First-principles data

Y4S4TeSe (C2/m, #12); PBEsol; incompressibility 52 GPa
CdZn3TeSSe2 (Amm2, #38); PBEsol; incompressibility 57 GPa
Sr3AgPd2Zn3Ga3 (Cm, #8); PBEsol (remark: doubtful: it relaxed to a cell whose proportions differ from the given one's by over 8%); incompressibility 55 GPa
Ru4Al3Ga (Im-3m, #229); PBEsol; incompressibility 223 GPa
Ca2AgO6I (R3); MACE-MPA-0+D3(BJ) (machine-learned potential); incompressibility 64 GPa
ZnCN2 (R-3m); PET-OMat-S (machine-learned potential); incompressibility 100 GPa
Au2B (P63/mmc, #194); SevenNet-0 (machine-learned potential) (remark: doubtful: it relaxed to a cell whose proportions differ from the given one's by over 8%); incompressibility 142 GPa
WCo2Ni (P4/mmm, #123); PET-OMat-S (machine-learned potential); incompressibility 248 GPa
NaGaSSe (I212121); SevenNet-0 (machine-learned potential); incompressibility 29 GPa
zirconium germanate (I41/a, #88); PET-OMAD-S (machine-learned potential); incompressibility 218 GPa; vs measured: bulk modulus = 238 GPa (high-pressure angle-dispersive powder X-ray diffraction)
TaNbCu3Ti3 (P4mm, #99); PET-OMAD-S (machine-learned potential); incompressibility 141 GPa
Ni2Cu2Ge (P-3m1, #164); SevenNet-0 (machine-learned potential); incompressibility 136 GPa
MgZn5S4Te2 (Cm); PET-MAD-S 1.6 (machine-learned potential); incompressibility 61 GPa
K4Na2AsSb (P-6m2, #187); SevenNet-l3i5 (machine-learned potential); incompressibility 15 GPa
Ba2Sr2AsSe2I (P2/m); PBEsol; incompressibility 36 GPa
BaAuSnGe2 (I4mm, #107); PBEsol; incompressibility 66 GPa
CaCu2Sn (P4/mmm, #123); PBEsol; incompressibility 69 GPa
SrErAu2Ga2 (P-3m1, #164); MACE-MPA-0 (machine-learned potential); incompressibility 56 GPa
MgHfIrAl (F-43m, #216); LDA; incompressibility 171 GPa
Ca2PBr (R-3m, #166); LDA; incompressibility 43 GPa
AuInS2 (R-3m); MACE-MPA-0 (machine-learned potential); incompressibility 63 GPa
TaNbCu3Ru3 (P4mm, #99); PBEsol; incompressibility 220 GPa
BaGa2Se2Te2 (Cccm); PET-OMAD-S (machine-learned potential); incompressibility 25 GPa
lead metaniobate (C2/m, #12); PBEsol; incompressibility 95 GPa